Simulation summary

We ran r2SCAN+SOC on the strontium palladium bismuth antimonide Sr4Pd8Bi3Sb (Fmm2) (remark: doubtful: it includes the strain energy of another functional's geometry) and found that its enthalpy of formation is -0.7 eV/atom.

When intermetallic Ti3MoRh2 (P-3m1) is calculated with PET-OMat-S (machine-learned potential), the enthalpy of formation is -0.6 eV/atom.

When hexagonal U3O8 is calculated with PBEsol, the enthalpy of formation is -3.1 eV/atom. Experiment gives U3O8 (Amm2) a formation enthalpy of -3571 kJ/mol (298 K).

When a two-dimensional (2D) nanosheet of PoHgSe2 (C2/m) (1-layer-thick film) is calculated with r2SCAN+D3(BJ), the enthalpy of formation is 0.0 eV/atom.

We ran SCAN+rVV10 on MgCdHgTe3 (Cm) (remark: doubtful: it includes the strain energy of another functional's geometry) and found that its enthalpy of formation is -0.5 eV/atom.

When the cobalt hafnium germanide Co2Hf3Ge4 (C2/m) is calculated with PET-OMat-S (machine-learned potential), the enthalpy of formation is -0.5 eV/atom.

We ran LDA on the potassium silver arsenide K3Ag3As2 (R-3m) and found that its enthalpy of formation is -0.4 eV/atom.

We ran rev-vdW-DF2 on Hf2ZrSnSe3S5 (P1) and found that its enthalpy of formation is -1.3 eV/atom.

We ran r2SCAN+SOC on intermetallic Au4Ag2CdSn2 (Cm) (remark: doubtful: it includes the strain energy of another functional's geometry) and found that its enthalpy of formation is -0.1 eV/atom.

When intermetallic Y2Pt4AgAl3 (P-4m2) is calculated with PBEsol, the enthalpy of formation is -1.0 eV/atom.

When Ga2Al2AsSb3 (Cm) is calculated with PBEsol, the enthalpy of formation is -0.2 eV/atom.

We ran MACE-MPA-0 (machine-learned potential) on Fe4Ir4Mn4Al3Ga (P-43m) and found that its enthalpy of formation is -0.3 eV/atom.

When Cu2GeSe3 (Cmc21) is calculated with r2SCAN+SOC (remark: doubtful: it includes the strain energy of another functional's geometry), the enthalpy of formation is -0.3 eV/atom. Measurements on Cu2GeSe3 (Cc) find a formation enthalpy of -170 kJ/mol (at 298 K, by electromotive force measurements).

We ran PET-MAD-S 1.6 (machine-learned potential) on the titanium tantalum vanadium carbide TiTa2V3C3 (P3m1) and found that its enthalpy of formation is -0.6 eV/atom.

When Mg5Se4Te (I-4m2) is calculated with PET-MAD-S 1.6 (machine-learned potential), the enthalpy of formation is -1.4 eV/atom.

We ran rVV10 on a two-dimensional (2D) nanosheet of indium hafnium selenide In2HfSe3 (P2_1/m) (1-layer-thick film) and found that its enthalpy of formation is -0.7 eV/atom.

When Sr2CaLaTe4 (P2/m) is calculated with PBEsol, the enthalpy of formation is -1.7 eV/atom.

When intermetallic Y3Ir (Pnma) is calculated with PET-OMat-S (machine-learned potential), the enthalpy of formation is -0.6 eV/atom.

When the calcium lead selenide CaPb4Se5 (I4/m) is calculated with PET-OMat-S (machine-learned potential), the enthalpy of formation is -0.9 eV/atom.

When intermetallic HfRuFeGa (F-43m) is calculated with r2SCAN, the enthalpy of formation is -0.3 eV/atom.

We ran r2SCAN on ZrTiO4 (I41md) and found that its enthalpy of formation is -3.5 eV/atom. In experiments on ZrTiO4 (alloy, Pbcn), the formation enthalpy is -2024 kJ/mol, or -3.496 eV/atom (298.15 K, oxide-melt solution calorimetry).

We ran LDA on the strontium yttrium lutetium fluoride SrYLuF8 (C2) (remark: doubtful: it includes the strain energy of another functional's geometry) and found that its enthalpy of formation is -4.3 eV/atom.

When intermetallic Pt5Au4 (I4/mmm) is calculated with r2SCAN, the enthalpy of formation is 0.1 eV/atom.

We ran PBEsol on Ti4C3Bi (P6_3/mmc) and found that its enthalpy of formation is -0.8 eV/atom.

When CuGeAsSe (R3m) is calculated with LDA (remark: doubtful: it includes the strain energy of another functional's geometry), the enthalpy of formation is -0.1 eV/atom.

When Ag2Al2STe3 (C2) is calculated with r2SCAN, the enthalpy of formation is -0.5 eV/atom.

We ran LDA on the tin titanium telluride Sn3TiTe8 (R-3m) (remark: doubtful: it includes the strain energy of another functional's geometry) and found that its enthalpy of formation is -0.2 eV/atom.

We ran r2SCAN+D3(BJ) on InGaSTe (R3m) and found that its enthalpy of formation is -0.6 eV/atom.

We ran PBEsol on Fe6Pt3PdNi2 (P4/mmm) and found that its enthalpy of formation is -0.1 eV/atom.

We ran HSE06 on intermetallic Co5Ni3Ag2 (P3m1) (remark: doubtful) and found that its enthalpy of formation is 0.0 eV/atom.

When NaLi3Ti4Ir4Sn4 (P-43m) is calculated with LDA (remark: doubtful: it includes the strain energy of another functional's geometry), the enthalpy of formation is -0.6 eV/atom.

When Nb5Ru (P4/mmm) is calculated with PBEsol, the enthalpy of formation is -0.1 eV/atom.